At the HSE level, NaFeSb2O6 [R3] (fixed NaFeBi2O6 cell) shows a calculated band gap of 1.6 eV.

In experiments on unstrained AgGaO2 (Pna21), the volume is 13.59 Å³/atom (293 K, diffraction). According to SevenNet-l3i5 (machine-learned potential), alpha-silver gallium oxide [R-3m] (+2.25% (0001) biaxial strain) has a volume of 13 Å³ per atom.

At the GGA-PBEsol level, BeCu2PbTe4 [I-4] shows a density of states within about 0.2 eV of the Fermi level of 0.314 states/eV per atom.

According to rSCAN, WTi2Al3 [Amm2] (-2.4% uniaxial strain along [001]) has a calculated band gap of 0.0 eV.

At the GGA-PBEsol level, Cu3AsSe4 [Pc] shows a density of states within about 0.4 eV of the Fermi level of 0.575 states/eV per atom and an energy relative to the I-42m order of 37.76 meV/atom.

At the M06-2X level, Rb2LiCrI6 [P-3m1] (-2.25% biaxial strain in the (0001) plane) shows a magnetic moment of 0.3 μB per atom.

At the PET-OMat-S (machine-learned potential) level, Li8Zn [I4/mmm] shows a shear modulus (Hill average) of 8.59 GPa, a Young's modulus (Hill average) of 22.02 GPa, an elastic constant C11 of 30.46 GPa, an elastic constant C12 of 6.53 GPa, an elastic constant C13 of 13.46 GPa and an elastic constant C33 of 23.75 GPa.

At the DFT-LDA level, CuGa2PS2 [I-4m2] shows a calculated band gap of 0.3 eV.

At the DFT-LDA level, W3C2 [Cmcm] shows a calculated band gap of 0.0 eV.

At the GGA-PBEsol level, Cd6S5Te [R3] shows an electron effective mass of 0.10 electron masses.

According to SOGGA, BaSrPt2Ga3 [Cm] (remark: doubtful: it includes the strain energy of another functional's geometry) has a formation energy of -0.7 eV per atom.

According to HSE, Ag3BiSe4 [Pc] (remark: doubtful: it includes the strain energy of another functional's geometry) has a formation energy of 0.0 eV per atom.

In experiments on CuInSe1.5S0.5 (alloy, I-42d), the band gap is 1.1 eV (film, 295 K, optical transmission). At the TASK level, Cu2In2SSe3 [P1] shows a calculated smallest direct gap of 0.550 eV.

According to PET-OMat-S (machine-learned potential), Hf2V2CN3 [Cmmm] has a bulk modulus of 243 GPa.

According to PBEsol+U, RbCrSe2O8 [P-3] (↑↑↓ spin order) has a magnetic moment of 0.1 μB per atom.

At the r²SCAN level, Cs2PdF3Br [Amm2] (-2.25% (001) biaxial strain) shows a volume of 26 Å³ per atom.

At the HSE level, Ta3Ni4 [I4/mmm] (+1.6% biaxial strain in the (110) plane) shows a density of states within about 0.2 eV of the Fermi level of 0.350 states/eV per atom.

At the r2SCAN+rVV10 level, PbZn4S3Se2 [Imm2] shows a volume of 23 Å³ per atom.

At the mBEEF level, TiTaFeCo [F-43m] shows a formation energy of -0.3 eV per atom.

According to DFT-LDA, Mn3CuAl4 [Pmmm] has a magnetic moment of 0.6 μB per atom.

According to SevenNet-l3i5 (machine-learned potential), Sr2Au2TiSe5 [C2/m] has a shear modulus (Hill average) of 19.99 GPa, a Young's modulus (Hill average) of 53.33 GPa, a Poisson's ratio (Hill average) of 0.334, a longitudinal speed of sound in a polycrystal of 3.433 km/s, a transverse speed of sound in a polycrystal of 1.714 km/s and an elastic Debye temperature of 196.6 K.

At the HSE12s level, Cr2Pd3Pt5 [Pm] (treated as non-magnetic) shows a volume of 15 Å³ per atom.

At the GGA-PBEsol level, Ti2PdAgGa4 [Amm2] shows a density of states within about 0.2 eV of the Fermi level of 0.644 states/eV per atom.

At the GGA-PBEsol level, ordered MnSn0.5Ge0.5 [I4mm] shows a density of states within about 0.2 eV of the Fermi level of 0.549 states/eV per atom and a mean Fermi velocity of 1.377 10⁵ m/s.

According to HSE, Hf2ZrSiC4 [P3m1] (30% unlike-species pairs, P3m1 ordering) has a formation energy of -0.2 eV per atom.

According to r²SCAN, Hf7W6O30 [P3] (remark: doubtful: two programs disagree under PBEsol) has a formation energy of -2.9 eV per atom.

At the r2SCAN+D3(BJ) level, MgIn2GaSn2 [Ibam] (remark: doubtful) shows a density of states within about 0.4 eV of the Fermi level of 0.336 states/eV per atom.

According to GGA-PBEsol, Cr2Cu4Al5In3 [C2] has a magnetic moment of 0.4 μB per atom.

At the HSE level, La2Ni2SnSiAs2 [P4mm] (-0.5% biaxial strain in the (001) plane) shows a calculated band gap of 0.0 eV.

At the PET-MAD-S 1.6 (machine-learned potential) level, CuInSn [F-43m] (remark: without LO-TO splitting) shows a highest zone-center phonon of 141 cm⁻¹.

According to GGA-PBEsol, MgCo2In [P4/mmm] has an elastic constant C13 of 104.0 GPa, an elastic constant C33 of 197.6 GPa, an elastic constant C44 of 103.3 GPa, a Poisson's ratio (Hill average) of 0.261, a longitudinal speed of sound in a polycrystal of 5.530 km/s and a transverse speed of sound in a polycrystal of 3.145 km/s.

According to HSE, Cd4MnPd5 [P4/mmm] (remark: not the ground state) has a density of states within about 0.2 eV of the Fermi level of 0.279 states/eV per atom, a spin polarisation near the Fermi level of 0.78 % and a largest spin moment on one atom of 4.485 μB.